PBE+D3 gives an atomically thin sheet of BeSnS2 (Cm) (4L) (remark: doubtful) an E_vac − E_VBM of 5.94 eV.
PW91 predicts that the (11-20) facet of NbTaNa2O6 (R-3) (film thickness 11.0 Å) has an E_vac − E_VBM of 6.56 eV.
Experiment gives SiO2 (amorphous) an ionisation energy of 9.4 eV. DFT-PBE gives the (100) facet of low cristobalite (SiO2) (film thickness 10.2 Å) an E_vac − E_VBM of 7.15 eV.
DFT-PBEsol gives an atomically thin sheet of Pb3BrCl5 an E_vac − E_VBM of 7.39 eV.
DFT-PBE predicts that the (010) facet of NbAlO4 (Cmmm) (film thickness 6.6 Å) has an E_vac − E_VBM of 7.06 eV.
rev-vdW-DF2 predicts that the (11-20) facet of CdPbSeTe (R3m) (film thickness 4.3 Å) has an E_vac − E_VBM of 5.21 eV.
DFT-PBE gives the (100) facet of BaCO3 (C2/m) (film thickness 6.7 Å) an E_vac − E_VBM of 5.34 eV.
DFT-PBE predicts that the (11-20) surface of MgInAlO4 (R3m) (8.3 Å film) has an E_vac − E_VBM of 5.70 eV.
When HgTe (F-43m) is measured, the ionisation energy is 5.5 eV (photoelectric threshold). DFT-r2SCAN predicts that the (110) facet of zinc-blende HgTe (film thickness 11.5 Å) has an E_vac − E_VBM of 5.06 eV.
HSE06@PBE gives the (110) surface of HfGeTe4 (Cmc21) (7.7 Å film) an E_vac − E_VBM of 5.13 eV.
HSEsol predicts that an atomically thin sheet of CrOCl (Pmmn) (3L) has an E_vac − E_VBM of 7.55 eV.
DFT (LDA) gives the (100) facet of tetragonal WMgSr2O6 (film thickness 5.6 Å) an E_vac − E_VBM of 4.90 eV.
DFT-PBE predicts that the point defect V_Br (q = 0) in a sheet of CdBr2 (36-atom supercell) has an E_vac − E_VBM of 4.69 eV.
rev-vdW-DF2 predicts that a sheet of PbBr2 (P63mc) (4 layers) (remark: doubtful) has an E_vac − E_VBM of 6.99 eV.
DFT-HSE06 gives the (11-20) surface of MnHgSeTe (P3m1) (6.6 Å film) (remark: not the ground state; doubtful: this k-mesh is coarse for a metal) an E_vac − E_VBM of 5.56 eV.
HSEsol gives an atomically thin sheet of Zr2Hf2S4Te3Se (remark: doubtful: the k-points may have missed a band edge, or a crossing of bands) an E_vac − E_VBM of 5.26 eV.
RPBE predicts that a sheet of InCr3O4Cl4 (remark: doubtful) has an E_vac − E_VBM of 5.66 eV.
r2SCAN+rVV10 gives a sheet of rhombohedral CrCl3 (R-3) (1 layer) an E_vac − E_VBM of 7.41 eV.
SCAN gives the (111) surface of Cs2ZrI6 (Fm-3m) (13.3 Å film) an E_vac − E_VBM of 5.84 eV.
When AlAs (F-43m) is measured, the ionisation energy is 6 eV. rev-vdW-DF2 gives the (10-10) facet of WZ AlAs (film thickness 13.9 Å) an E_vac − E_VBM of 5.49 eV.
DFT-PBE predicts that the (001) facet of rock-salt YN (Fm-3m) (film thickness 17.2 Å) has an E_vac − E_VBM of 3.24 eV.
r2SCAN+rVV10 gives the (11-20) surface of NaNCO (R3m) (5.2 Å film) an E_vac − E_VBM of 6.22 eV.
DFT-PBEsol predicts that the (001) surface of monoclinic ZrO2 (P21/c) (7.8 Å film) has an E_vac − E_VBM of 7.16 eV.
WC gives the (10-10) facet of LiNa2F3 (P-3m1) (film thickness 11.0 Å) an E_vac − E_VBM of 6.28 eV.
DFT-r2SCAN gives the (0001) surface of β-Si3N4 (P63/m) (5.9 Å film) an E_vac − E_VBM of 6.36 eV.
DFT-HSE06 gives the (110) facet of zinc-blende SiGe (hydrogen-terminated film, 15.8 Å thick) an E_vac − E_VBM of 4.83 eV.
PBE0@PBE predicts that the (010) surface of Cd2HgSTe2 (Imm2) (6.7 Å film) has an E_vac − E_VBM of 6.02 eV.
DFT-PBEsol predicts that the (010) surface of HfZrO4 (P21/m) (3.6 Å film) has an E_vac − E_VBM of 6.14 eV.
As measured, ZrSe2 (P-3m1) has an ionisation energy of 6.12 eV (single crystal, (001) face, photoemission). DFT-PBE predicts that the (100) surface of ZrSe2 (Pca21) (6.7 Å film) has an E_vac − E_VBM of 4.11 eV.
WC gives an atomically thin sheet of MoW2Te2S2Se2 an E_vac − E_VBM of 5.16 eV.
PBE+D3(BJ) predicts that the (110) surface of chalcopyrite AgGaS2 (I-42d) (8.0 Å film) has an E_vac − E_VBM of 5.98 eV.
HSE03 predicts that the (11-20) facet of InScO3 (R3c) (film thickness 8.1 Å) has an E_vac − E_VBM of 7.35 eV.